Calculated properties

CdI2-type nickel(IV) oxide, +0.8% strain applied along the [1-100] axis | r2SCAN+rVV10 | computed direct band gap: 1.311 eV
ZnTiN2 [P3m1] | DD-r2SCANH | computed direct band gap: 2.246 eV
Li2HPS4 [P1] | B3LYP | computed direct band gap: 4.140 eV
GaHg2NaSe3S [Cm] | GW (G₀W₀@HSE06) | computed direct band gap: 1.445 eV
Hg2Cd2S3Se [Pm], under biaxial strain of -1.5% in the (010) plane | PBEsol0 | computed direct band gap: 1.524 eV
K4Na2SbBi [P-6m2], -2.4% strain applied along the [1-100] axis | evGW0@r2SCAN | computed direct band gap: 0.859 eV
Ru2As2TeSe [P-1], P = 2 GPa | r2SCAN meta-GGA | computed direct band gap: 1.137 eV
ilmenite-type LiNbO3 [R-3] | HSE06 hybrid DFT | computed direct band gap: 5.618 eV; vs experiment: LiNbO3 (R3c): smallest direct gap 4.12 eV (optical absorption)
Ga4BaO7 [Pmn21], under biaxial strain of -1% in the (001) plane | r2SCAN-L | computed direct band gap: 3.136 eV
TiSi2C3 [Cmc21] | r2SCAN meta-GGA | computed direct band gap: 1.763 eV
C6H11NSe5 [P1], P = 6 GPa | TPSSh | computed direct band gap: 1.886 eV
AtIBr2 [Cmc21], at 2 GPa | HSE06+D3(BJ) | computed direct band gap: 1.038 eV
C6H8O4 [P1], P = 4 GPa | evGW0@PBEsol | computed direct band gap: 6.610 eV
HgGaCl4 [P-1], at 4 GPa | evGW@r2SCAN | computed direct band gap: 5.369 eV
Cd2PbSeTe2 [Cm] | GGA-PBEsol | computed direct band gap: 1.454 eV
C2H5F6N2Sb [P21/c] | PBEsol+D3(BJ) | computed direct band gap: 5.204 eV
GaAl2P3 [Cc], -2% uniaxial strain along [100] | DD-PBE0 | computed direct band gap: 2.480 eV
Sc2Al3P3S3 [Pmm2] | N12-SX | computed direct band gap: 2.923 eV
Zn4O3Se [I-42m] | r2SCAN meta-GGA | computed direct band gap: 1.024 eV
Bi3SbTe6 [R3m], fixed Bi3AsTe6 cell | HSE06 hybrid DFT | computed direct band gap: 0.649 eV
C2H6N4O2 [P21/c] | DFT-LDA | computed direct band gap: 2.934 eV
C8H6O2 [P21/c] | DFT-LDA | computed direct band gap: 2.828 eV
C12H14N4O6Cd [P-1] | evGW0@r2SCAN | computed direct band gap: 5.755 eV
InHg2AgS4 [Pmn21] | r2SCANh+SOC | computed direct band gap: 0.930 eV
K2BaSnI6 [R3], at 1 GPa | GGA-PBEsol | computed direct band gap: 2.877 eV
Sn2ZnMgO6 [R3] | revTPSS | computed direct band gap: 2.068 eV
Cu2GeO3 [Cc] | HSE06 hybrid DFT | computed direct band gap: 1.634 eV
Bi3SbSe2Te4 [Pm] | HSE06+D3 | computed direct band gap: 0.589 eV | median optical excitation energy: 2.767 eV
Si5Ge6C [P3m1], -0.75% uniaxial strain along [0001] | SOGGA11-X (remark: doubtful) | computed direct band gap: 0.947 eV
GaInSc2O6 [R3], +1.5% strain applied along the [11-20] axis | HSE06 hybrid DFT | computed direct band gap: 4.840 eV
Zn4PbMgTe6 [P3m1], fixed MgHgZn4Te6 cell | GW (G₀W₀@r2SCAN) | computed direct band gap: 1.827 eV
NbHf2AlO8 [I-4m2], under biaxial strain of -2.4% in the (001) plane | DFT-LDA | computed direct band gap: 2.324 eV